* BaCoNiP2 in I-4m2, (100) surface plane, 3.8 Å film: HSE density of states within about 0.2 eV of the Fermi level 0.292 states/eV per atom
* Sc3InS in Pm-3m, neutral In antisite on the S site, 40-atom cell: r²SCAN density of states within about 0.4 eV of the Fermi level 0.531 states/eV per atom
* In4AsSb3 in Pm, neutral Sb vacancy (site 3 of 3), 32-atom cell: r²SCAN mean outward shift of the defect site's first shell of neighbours -0.260 Å, largest shift of a host atom 0.917 Å
* RbAgO2 in C2/c, (100) surface plane, 16.3 Å film: r²SCAN computed smallest direct gap 1.048 eV
* Mg3CdSn2O8 in Imm2, Cl substituting for O (next to 1 Cd, 2 Mg and 1 Sn), 1 in 16: r²SCAN computed widest gap near the Fermi level 2.142 eV, computed gap between filled and empty levels 0.000 eV
* HgS in Pnma: r2SCAN+D3(BJ) volume 24.7 Å³ per atom [experiment: HgS (F-43m): volume 25.05 Å³/atom (diffraction)]
* ScURe4 in P63mc: GGA-PBEsol volume 17.4 Å³ per atom
* Ca2ScBiO6 in P21/c, (010) surface, 11.5 Å film: r²SCAN surface energy 1.34 J/m²
* Ta5NbMo6 in Immm, (001) surface plane, 6.8 Å film: GGA-PBEsol work function 4.75 eV
* Hf2Zr3Rh3 in Immm: HSE density of states within about 0.2 eV of the Fermi level 0.715 states/eV per atom
* Sb5Se8 in F-43m, S on the Se site (3-fold site), 1 in 32: BEEF-vdW (remark: doubtful: the cells may differ in a second way, such as a distortion that only some of them made, so their differences needn't come from the stated change) density of states within about 0.4 eV of the Fermi level 0.231 states/eV per atom
* CuAl4 in R-3m, (10-11) surface plane, 4.9 Å film: HISS (remark: doubtful) density of states within about 0.2 eV of the Fermi level 0.232 states/eV per atom
* SrCo2Ga2, (100) film, about 10 Å thick: BEEF-vdW density of states within about 0.2 eV of the Fermi level 0.734 states/eV per atom, spin polarisation near the Fermi level -27.11 %, largest spin moment on one atom 1.147 μB
* Hf2VAuC in P4/mmm: r²SCAN density of states within about 0.4 eV of the Fermi level 0.385 states/eV per atom, spin polarisation near the Fermi level 3.64 %
* Y2AgGe2 in P4/mbm, neutral Ag antisite on the Y site, 30-atom cell, from the pure elements: r²SCAN (remark: doubtful) defect formation energy 3.18 eV
* Pt4Pd4Zn in I4/mmm: GGA-PBEsol lowest optical phonon at the zone centre (negative if imaginary) 96.32 cm⁻¹
* CdHgS2 in Pmc21, (010) surface plane, 21.5 Å film: vdW-DF3-opt2 (remark: doubtful: it includes the strain energy of another functional's geometry) surface energy 0.31 J/m²
* CsK2I2Br in Cmmm: r²SCAN mean electron mass 0.38 electron masses
* RuCoGaSi in F-43m: DFT-LDA density of states within about 0.4 eV of the Fermi level 0.455 states/eV per atom
* BeCdSe2 in Pmn21, (100) surface plane, 7.8 Å film: HSE surface energy 0.28 J/m²
* RbHgF2Br in P21/m, (110) surface plane, 11.7 Å film: r²SCAN surface energy 0.13 J/m²
* Hf4Ti2CN5 in P3m1, neutral N antisite on the C site, 48-atom cell, from the pure elements: SOGGA defect formation energy -2.03 eV
* MgAsSe3 in R-3: HSE06+BSE binding energy of the lowest direct exciton 0.320 eV
* Sr2AgO2Br in R-3m, (11-20) surface plane, 8.0 Å film: HSE electron affinity 1.46 eV
* rock-salt BaPo: HSE computed widest gap near the Fermi level 2.083 eV, computed gap between filled and empty levels 2.083 eV
* Ag7In6 in R-3m, (10-11) surface plane, 4.8 Å film: HSE computed band gap 0.00 eV
* GdWO4Cl in C2/m: GGA-PBEsol computed widest gap near the Fermi level 2.606 eV, computed gap between filled and empty levels 2.606 eV
* Mn2NiO8 in P-3, 2D sheet, 1 layer: LDA+U+SOC ionization potential 8.49 eV
* Chevrel-phase Mo6BiSe8, neutral Se vacancy (3-fold site), 30-atom cell: HSE density of states within about 0.4 eV of the Fermi level 0.255 states/eV per atom
* BaSrGa6AlIn in Imm2: BEEF-vdW (remark: doubtful) density of states within about 0.4 eV of the Fermi level 0.318 states/eV per atom
* RuPdGaAl in F-43m, Sn on the Ga site, 1 in 8: r²SCAN lattice constant a 6.061 Å, mean distance from the doped site to its 8 nearest neighbours 2.673 Å, change in volume per atom 1.718 %
* RuNi4Ga5 in P4/mmm, (110) surface plane, 8.3 Å film: r²SCAN surface energy 1.30 J/m²